{"compound": "cubic TiRu3C", "space_group": "Pm-3m", "system": "cell parameters taken from ZrRu3C", "method": "SOGGA", "remark": "without LO-TO splitting", "highest zone-center phonon frequency [cm-1]": 550}
{"compound": "TiAuIn", "space_group": "F-43m", "method": "r2SCAN", "mean electron effective mass [m_e]": 0.67}
{"compound": "tetragonal Zr2As", "space_group": "I4/mmm", "system": "-1% [001] uniaxial strain", "method": "mTASK", "calculated band gap [eV]": 0.0}
{"compound": "WHfSe3Te", "space_group": "P3m1", "method": "rVV10", "density of states within about 0.4 eV of the Fermi level [states/eV per atom]": 0.368, "shear modulus (Hill average) [GPa]": 14.12, "Young's modulus (Hill average) [GPa]": 37.90, "elastic constant C11 [GPa]": 83.66, "elastic constant C12 [GPa]": 55.20, "elastic constant C13 [GPa]": 13.25}
{"compound": "WPd3", "space_group": "P63/mmc", "method": "HSEsol", "elastic constant C33 [GPa]": 471.7, "elastic constant C44 [GPa]": 80.61, "Poisson's ratio (Hill average)": 0.334, "longitudinal speed of sound in a polycrystal [km/s]": 5.247, "transverse speed of sound in a polycrystal [km/s]": 2.621, "elastic Debye temperature [K]": 360.0}
{"compound": "baddeleyite-type NbNO", "space_group": "P21/c", "method": "HSE06", "volume [Å³/atom]": 11, "experimental value": "volume = 10.65 Å³/atom (diffraction)"}
{"compound": "MgTiZnGa", "space_group": "Pmmm", "method": "PET-OMat-S (machine-learned potential)", "bulk modulus [GPa]": 83}
{"compound": "ε-Cu3Sn", "space_group": "Pmmn", "system": "biaxially strained by -3.6% in the (010) plane", "method": "PBEsol+D3(BJ)", "density of states within about 0.2 eV of the Fermi level [states/eV per atom]": 0.241}
{"compound": "In4AlAs4Sb", "space_group": "R3m", "method": "AM05", "remark": "doubtful: it includes the strain energy of another functional's geometry", "formation energy [eV/atom]": -0.2}
{"compound": "orthorhombic ordered CsPbI2.5Br0.5", "space_group": "Amm2", "method": "r2SCAN", "volume [Å³/atom]": 48}
{"compound": "gamma-Mg2SiO4", "method": "PET-MAD-S 1.6 (machine-learned potential)", "mean lattice thermal conductivity at 300 K [W/(m K)]": 29.21, "mean lattice thermal conductivity at 300 K with a single isotope of each element [W/(m K)]": 30.08, "experimental value": "Mg2SiO4 (forsterite, Pnma): thermal conductivity = 3 W/(m K) (ceramic, 298 K)"}
{"compound": "orthorhombic Cu2NiSiSe4", "space_group": "Fmm2", "method": "SevenNet-0 (machine-learned potential)", "elastic Debye temperature [K]": 222.7}
{"compound": "ZnNi2Cu3", "space_group": "P6/mmm", "method": "HSE06", "formation energy [eV/atom]": 0.2}
{"compound": "rhombohedral CuGeAsTe", "space_group": "R3m", "method": "r²SCAN+D3(BJ)-ATM", "density of states within about 0.2 eV of the Fermi level [states/eV per atom]": 0.261, "mean Fermi velocity [10⁵ m/s]": 4.468}
{"compound": "monoclinic Na2Pb2S3", "space_group": "C2/m", "system": "+0.75% [001] uniaxial strain", "method": "r²SCAN+rVV10+SOC", "volume [Å³/atom]": 28}
{"compound": "rhombohedral ordered In1.5Ga0.5O3", "space_group": "R3", "method": "HLE16", "mean electronic relative permittivity": 3.920, "long-wavelength refractive index (mean over directions)": 1.980, "birefringence (extraordinary less ordinary index)": -0.041}
{"compound": "RbNaMg2As2", "space_group": "P4mm", "system": "on the lattice of KNaMg2As2", "method": "r2SCAN", "lowest optical phonon at the zone centre (negative if imaginary) [cm⁻¹]": 85.35, "mean electronic relative permittivity": 6.367, "long-wavelength refractive index (mean over directions)": 2.523}
{"compound": "tetragonal scheelite BiVO4", "method": "PBEsol", "mean electronic relative permittivity": 7.199, "long-wavelength refractive index (mean over directions)": 2.683, "birefringence (extraordinary less ordinary index)": -0.223, "experimental value": "BiVO4 (phase not stated): refractive index = 2.45 (at 670 nm, mean index)"}
{"compound": "tetragonal Ba3ZnN2O", "space_group": "P4/mmm", "method": "HSE06", "calculated smallest direct gap [eV]": 1.266}
{"compound": "cubic PtCu2Al", "space_group": "F-43m", "method": "HSE12s", "density of states within about 0.2 eV of the Fermi level [states/eV per atom]": 0.254, "mean Fermi velocity [10⁵ m/s]": 12.74, "shear modulus (Hill average) [GPa]": 30.48, "Young's modulus (Hill average) [GPa]": 86.04, "elastic constant C11 [GPa]": 165.6, "elastic constant C12 [GPa]": 159.9}
{"compound": "L12 Pt3Ag", "space_group": "Pm-3m", "system": "+1.6% [001] uniaxial strain", "method": "HSE06", "lowest optical phonon at the zone centre (negative if imaginary) [cm⁻¹]": 121.1}
{"compound": "orthorhombic ordered Zn0.5Cd0.5Ti2O5", "space_group": "Amm2", "method": "PBEsol", "static dielectric constant": 12}
{"compound": "rhombohedral RbRhTe2", "space_group": "R-3m", "method": "PBEsol", "volume [Å³/atom]": 29}
{"compound": "triclinic Sc2AsPS8", "space_group": "P1", "method": "r²SCAN+D3(BJ)", "mean electron effective mass [m_e]": 0.89}
{"compound": "orthorhombic BaAgGe3", "space_group": "Fmm2", "method": "HSE06", "density of states within about 0.4 eV of the Fermi level [states/eV per atom]": 0.231, "highest zone-centre vibration of the computed cell [cm⁻¹]": 206.9}
{"compound": "YScV2O8", "space_group": "I-4", "system": "+0.75% biaxial strain in the (001) plane", "method": "PBEsol", "volume [Å³/atom]": 11}
{"compound": "rhombohedral In4Ga3P3As4", "space_group": "R3m", "system": "+1.5% [0001] uniaxial strain", "method": "PET-OMat-S (machine-learned potential)", "remark": "without LO-TO splitting", "highest zone-center phonon frequency [cm-1]": 332}
{"compound": "rhombohedral ordered Mg0.5Zn0.5S0.5Se0.5", "space_group": "R3m", "system": "biaxially strained by +3% in the (10-10) plane", "method": "PBEsol", "remark": "doubtful", "mean electronic relative permittivity": 5.623, "long-wavelength refractive index (mean over directions)": 2.371}
{"compound": "Ca2Ti2SnSiO10", "space_group": "C2", "method": "r2SCAN", "formation energy [eV/atom]": -3.0}
{"compound": "orthorhombic Cu2CdSiS2Se2", "space_group": "Fmm2", "method": "PBEsol", "remark": "without LO-TO splitting", "highest zone-center phonon frequency [cm-1]": 457}
{"compound": "rhombohedral ordered ScSbS1.5Te1.5", "space_group": "R-3m", "method": "r²SCAN+D3(BJ)", "calculated band gap [eV]": 0.0}
{"compound": "tetragonal SrAl2S4", "space_group": "I422", "system": "cell parameters taken from BaAl2S4", "method": "PBEsol+SOC", "lowest optical phonon at the zone centre (negative if imaginary) [cm⁻¹]": 54.52}